Simulation summary

Crystal; Space group; Case; Theory; Remark; Result; experiment
SnGeBi4Se4Te4; -; two-dimensional (2D) nanosheet; DFT-LDA; doubtful; electron affinity 4.98 eV; -
ordered AlAs0.875Sb0.125; Pm, No. 6; neutral H_i defect, simulation box of 32 atoms; HSE06+D3(BJ); -; "calculated widest gap near the Fermi level 1.738 eV; calculated gap between filled and empty levels 0.000 eV"; -
hcp Re; -; -; DFT-LDA; -; density of states within about 0.4 eV of the Fermi level 0.836 states/eV per atom; -
(11-20) hexagonal Ag2O surface; P-3m1, No. 164; d_slab = 12.8 Å; DFT (PBE); -; work function 5.01 eV; -
Ru2WNb2Ta; P4mm, No. 99; Hf_Ta defect, substitution level 1/4; r2SCAN meta-GGA; -; "lattice constant a 3.195 Å; lattice constant c 9.553 Å; mean distance from the doped site to its 8 nearest neighbours 2.799 Å; change in volume per atom 0.531 %"; -
(100) MoTiN surface; I-4m2, No. 119; d_slab = 6.4 Å; DFT (PBE); -; "mean distance to the nearest neighbour 2.041 Å; distance between the film's outermost nuclei 4.649 Å; shortest distance between two atoms 1.982 Å"; -
AlInPSb; R3m, No. 160; -; DFT-LDA; -; volume 26.5 Å³/atom; -
Y2Si3N4O3; P-421m; -; DFT (PBEsol); -; volume 11.7 Å³/atom; -
Bi2O2Se; I4/mmm, No. 139; neutral V_Se defect, 25 atoms per supercell, pure elements as reference; PET-OMat-S (machine-learned potential); -; formation energy 2.26 eV; -
ferroelectric LiTaO3; R3c; -; MACE-MPA-0+D3(BJ) (machine-learned potential); -; "shear modulus (Hill average) 89.65 GPa; Young's modulus (Hill average) 218.1 GPa; elastic constant C11 234.8 GPa; elastic constant C12 54.31 GPa; elastic constant C13 81.78 GPa; elastic constant C33 252.0 GPa"; shear modulus = 92.02 GPa (trigonal, 298 K, Hill average of measured adiabatic single-crystal elastic constants), Young's modulus = 200 GPa (approximate value), C11 = 228 GPa (single crystal, 298 K, constant electric field), C12 = 47 GPa (trigonal, single crystal, constant electric field), C13 = 80 GPa (trigonal, single crystal, constant electric field), C33 = 271 GPa (single crystal)
(001) rutile SnO2 surface; P42/mnm, No. 136; d_slab = 8.1 Å; HSEsol; -; electron affinity 5.84 eV; SnO2 (P42/mnm): electron affinity = 4.45 eV
InGa3P2Sb2; Fmm2; -; DFT (PBEsol); -; formation energy -0.16 eV/atom; -
Th2CoAu3; P-6m2; -; PET-OMat-S (machine-learned potential); -; formation energy -0.49 eV/atom; -
MoRu3; P63/mmc; V substituting for Mo, 25% V; DFT (PBEsol); -; density of states within about 0.4 eV of the Fermi level 1.012 states/eV per atom; -
(110) fluorite CdF2 surface; Fm-3m, No. 225; d_slab = 9.5 Å; DFT-LDA; -; ionization potential 7.73 eV; CdF2 (Fm-3m): ionisation energy = 11.7 eV (photoemission threshold, Ar-sputtered and annealed surface, UPS)
NiPdGeSi; P21/m, No. 11; -; AM05; -; density of states within about 0.2 eV of the Fermi level 0.302 states/eV per atom; -
MnP-type IrSi; Pnma; (100) surface, 11.1 Å film; DFT-LDA; -; density of states within about 0.2 eV of the Fermi level 0.628 states/eV per atom; -
(110) c-BAs surface; -; d_slab = 20.4 Å; PBE+D3(BJ); -; electron affinity 4.66 eV; -
Al2PtTa; Pmc21, No. 26; -; r2SCAN meta-GGA; doubtful: it includes the strain energy of another functional's geometry; formation energy -0.49 eV/atom; -
zinc blende TaC; -; -; DFT (PBEsol); -; formation energy -0.06 eV/atom; TaC (rock-salt, Fm-3m): formation enthalpy = -144.8 kJ/mol (298 K)
Cu; -; thin film exposing the (0001) face, roughly 14 Å in thickness, outermost Cu sites occupied by Co; DFT-LDA; -; magnetic moment 0.46 μB/atom; -
4H-SnS2; P63mc, No. 186; -; PBE+D3(BJ); -; calculated band gap 1.08 eV; band gap = 2.22 eV (4-layer polytype, optical absorption)
HfPtS4; P2/m; sheet, 1 layer; r2SCAN+rVV10; doubtful: the cell's symmetry or starting geometry may have kept it from a lower structure; calculated band gap 1.06 eV; -
Zr2SiGeO8; C2, No. 5; neutral V_Zr defect (site 2 of 2), simulation box of 24 atoms; DFT (PBEsol); doubtful: it relaxed to a cell whose proportions differ from the given one's by over 8%; "calculated widest gap near the Fermi level 3.260 eV; calculated gap between filled and empty levels 0.000 eV"; -